r2SCAN+SOC predicts that V2TaSe2S4 (P3m1, no. 156) has an orbital moments (spins along c, Ta) of -0.052 μB and an orbital moments (spins along a, Ta) of -0.002 μB. r2SCAN+SOC predicts that electrons in Pd2As (Cmc21) (remark: The undoped crystal's own electrons and holes change the coefficient by 10 μV/K or more up to 10²¹ per cm³ at 300 K, up to 10²¹ at 600 K and up to 10²¹ at 900 K, and the second set's often at heavier doping and lower temperature too. Those values hang on the overlap, and on giving electrons and holes the same relaxation time. r2SCAN can close a real gap. HSE06 gives these bands no gap) has a Seebeck coefficient at 900 K (doping 1e+21 per cm³) of -5 μV/K. r2SCAN gives the 193Ir Mössbauer spectrum of Mg-Nb-Ir compound MgNbIr2 (I4/mmm, no. 139) a quadrupole splitting (Ir) of 1.23 mm/s, a field gradient Vzz (Ir) of 8.00 ×10²¹ V/m² and a field gradient's asymmetry (Ir) of 0.00. r2SCAN predicts that the Ti-Mn compound TiMn (Fd-3m, no. 227) has a states at the Fermi level per eV per atom of its element (Ti 3d) of 0.86 and a states at the Fermi level per eV per atom of its element (Mn 3d) of 0.34. r2SCAN with HSE06 band edges predicts that substitutional S on the O site in V2O11Se2 (C2/c, no. 15) (8f site at (0.1, 0.11, 0.62), in equilibrium with the host's decomposition products) (remark: further charges may be stable) has a formation energy with Fermi level at valence band top (charge +3) of 0.35 eV. r2SCAN+rVV10 with HSE06 band edges predicts that substitutional Nd on the Sn site in titanium tin oxide (TiSnO3) (P2_1/m, no. 11) (at the chemical potential limit most favorable to the defect) (remark: further charges may be stable) has a formation energy with Fermi level at valence band top (charge +1) of -0.50 eV. r2SCAN predicts that francium bismuth fluoride (Fr2BiF6) (P-3m1, no. 164) has a calculated band gap of 0.59 eV. r2SCAN predicts that the Sr-Ca-Mg compound SrCa8Mg2 (C2/m, no. 12) has a states at Fermi level of 0.80 per eV per atom and an unenhanced Sommerfeld coefficient of 20.7 mJ/(mol K²). r2SCAN gives the Sr-Pt-Al compound SrPtAl3 (Pnma, no. 62) a field gradient Vzz (Pt) of -7.93 ×10²¹ V/m² and a field gradient's asymmetry (Pt) of 0.64. r2SCAN with independent particles and G0W0's gap, at 589 nm gives gamma-CuBr (based on the r2SCAN crystal structure) a refractive index of 2.19 and a birefringence of 0.000. Experiment gives it a refractive index of 2.116 (at 589 nm). r2SCAN gives the 197Au Mössbauer spectrum of ZnAuF6 (R-3) a quadrupole splitting (Au) of -2.43 mm/s, a field gradient Vzz (Au) of -22.9 ×10²¹ V/m² and a field gradient's asymmetry (Au) of 0.04. r2SCAN gives the Ba-Y-Ir compound BaY3Ir (P2_1/m, no. 11) a field gradient's asymmetry (Ba) of 0.43, a field gradient Vzz (Ir) of -23.9 ×10²¹ V/m² and a field gradient's asymmetry (Ir) of 0.42.